Calculations on cubic MgZrRuRh (F-43m) with SevenNet-0 (machine-learned potential) yield an energy of formation of -0.61 eV per atom.

With GGA-PBEsol, we obtain for a Sc_Ir center in B2 IrAl (Pm-3m) (3.12% Sc-doped) a density of states within about 0.4 eV of the Fermi level of 0.377 states/eV per atom.

With GGA-PBEsol, we obtain for monoclinic FeCo7Ni4 (Cm) a density of states within about 0.4 eV of the Fermi level of 1.107 states/eV per atom, a spin polarisation near the Fermi level of -57.69 % and a largest spin moment on one atom of 2.517 μB.

With r2SCAN+D3(BJ)+SOC, we obtain for an orthorhombic Pt5Cu6Zn(001) slab (Immm) (film thickness 11.4 Å) a density of states within about 0.2 eV of the Fermi level of 0.568 states/eV per atom.

With GGA-PBEsol, we obtain for tetragonal Nb3VCr2Co2 (I4mm) a density of states within about 0.4 eV of the Fermi level of 1.035 states/eV per atom, a shear modulus (Hill average) of 56.18 GPa, a Young's modulus (Hill average) of 155.7 GPa, a highest zone-centre vibration of the computed cell of 296.8 cm⁻¹, an energy of mixing from V2CrCo and Nb2CrCo in the P4/mmm structure of 25.94 meV/atom and a Poisson's ratio (Hill average) of 0.386.

Calculations on a hexagonal Mg3PdAl3Ge2(10-10) slab (P-62m) (film thickness 11.7 Å) with r2SCAN+rVV10 yield a density of states within about 0.2 eV of the Fermi level of 0.259 states/eV per atom.

With HISS, we obtain for Mn substituting for Cu in stannite Cu2CdSnSe4 (I-42m) (10% Mn) (remark: doubtful: the moment doesn't fit the electron count, so bands are partly filled on this k-mesh) a calculated widest gap near the Fermi level of 1.042 eV, a calculated gap between filled and empty levels of 0.000 eV, a net spin moment of the cell of 4.75 μB and a largest spin moment on one atom of 4.584 μB. As measured, undoped Cu2CdSnSe4 (stannite, I-42m) has a band gap of 0.9 eV (298 K).

Calculations on tetragonal ordered Zr2.5Ti0.5Ir (P-4m2) with GGA-PBEsol yield an energy of formation of -0.46 eV per atom.

With GGA-PBEsol, we obtain for the (100) surface of SrPd2Si2 (I4/mmm) (4.3 Å film) a surface energy of 1.15 J/m².

Calculations on a hexagonal PtCu3(0001) slab (P63/mmc) (film thickness 10.6 Å) with DFT-LDA yield a work function of 5.49 eV.

With rMS-RPBEl, we obtain for a Ca_La center in orthorhombic LaYAuSi3 (Fmmm) (1 out of 4) a density of states within about 0.4 eV of the Fermi level of 0.338 states/eV per atom.

With r²SCAN, we obtain for monoclinic Ta2Nb4MoW5 (Cm) a density of 14.43 g/cm³, a mean distance to the nearest neighbour of 2.780 Å, a lattice constant a of 5.579 Å, a lattice constant b of 9.101 Å, a lattice constant c of 8.388 Å and a β of the conventional cell of 109.1 °.

With DFT-LDA, we obtain for a vanadium-on-Ti substitution in tetragonal TiAlN (I-4m2) (1 out of 10) a density of states within about 0.4 eV of the Fermi level of 0.533 states/eV per atom.

With GGA-PBEsol, we obtain for Cl substituting for O (site 3 of 4) in MgZnO2 (Cmmm) (1 in 12) a substitution energy of 4.65 eV.

With r2SCAN+rVV10, we obtain for a rhombohedral SrPdF6(11-20) slab (R-3m) (film thickness 3.6 Å) a calculated smallest direct gap of 2.551 eV.

Calculations on a monoclinic Pd3Au4Cu(010) slab (C2/m) (film thickness 6.0 Å) with HSE yield a calculated band gap of 0.00 eV.

With HSE, we obtain for an orthorhombic ordered K0.2Na0.8I(100) slab (Immm) (film thickness 4.6 Å) a calculated band gap of 4.46 eV.

Calculations on a tetragonal Y4RuNi3(110) slab (P4/mmm) (film thickness 9.5 Å) with HSE yield a density of states within about 0.2 eV of the Fermi level of 0.515 states/eV per atom.

Calculations on a monoclinic Ag2GaS3(010) slab (Cc) (film thickness 12.0 Å) with HSE (remark: doubtful: it includes the strain energy of another functional's geometry) yield a surface energy of 0.42 J/m².

Calculations on the (110) surface of L10 CoNi (P4/mmm) (8.6 Å film) with r²SCAN yield a density of states within about 0.2 eV of the Fermi level of 0.819 states/eV per atom, a spin polarisation near the Fermi level of -67.50 % and a largest spin moment on one atom of 2.108 μB.

Calculations on a P_Sn center (6-fold site) in a sheet of Sn2O3 (1 out of 12) with GGA-PBEsol (remark: doubtful: the moment doesn't fit the electron count, so bands are partly filled on this k-mesh) yield a net spin moment of the cell of 0.777 μB and a largest spin moment on one atom of 0.017 μB.

With HSE, we obtain for an orthorhombic Sc2Pd2Ga(100) slab (Immm) (film thickness 8.5 Å) (remark: doubtful: it includes the strain energy of another functional's geometry) a surface energy of 1.55 J/m².

With r²SCAN, we obtain for P substituting for As (site 2 of 2) in Ti3Ni4As4 (I-42m) (1 in 12) a lattice constant a of 5.561 Å, a lattice constant c of 11.03 Å, a mean distance from the doped site to its 4 nearest neighbours of 2.325 Å and a change in volume per atom of -0.662 %.

With HSE, we obtain for Cu substituting for Cd (site 3 of 3) in CdHgTe2 (P3m1) (1 in 9) a calculated widest gap near the Fermi level of 0.482 eV and a calculated gap between filled and empty levels of 0.000 eV.

Calculations on an orthorhombic Ba2IrO3(001) slab (Immm) (film thickness 13.3 Å) with HSE yield a work function of 1.74 eV.

With HSE, we obtain for B-Ta2O5 a calculated widest gap near the Fermi level of 4.671 eV and a calculated gap between filled and empty levels of 4.671 eV. When Ta2O5 (phase not stated) is measured, the band gap is 4.2 eV (300 K).

With HSE, we obtain for a Ge_P center in monoclinic Sc6P2As3Sb (C2/m) (1 out of 6) a density of states within about 0.4 eV of the Fermi level of 0.131 states/eV per atom.

With GGA-PBEsol, we obtain for Ba2Sr2Ca3 (R-3m) a density of states within about 0.4 eV of the Fermi level of 1.406 states/eV per atom.

Calculations on tetragonal MoGeO4 (I41md) with MS1 yield a density of states within about 0.4 eV of the Fermi level of 0.130 states/eV per atom, a spin polarisation near the Fermi level of 96.37 % and a largest spin moment on one atom of 1.763 μB.

Calculations on an As_Se center in cubic ordered Mg0.75Hg0.25Se (P-43m) (1 out of 16) with r²SCAN yield a substitution energy of 2.81 eV.

Calculations on BaMgGe (P4/nmm) with r²SCAN yield a volume of 28.8 Å³ per atom. As measured, it has a volume of 28.42 Å³/atom (diffraction).

With SevenNet-l3i5 (machine-learned potential), we obtain for a rhombohedral Ba2BiI(11-20) slab (R-3m) (film thickness 12.6 Å) a surface energy of 0.33 J/m².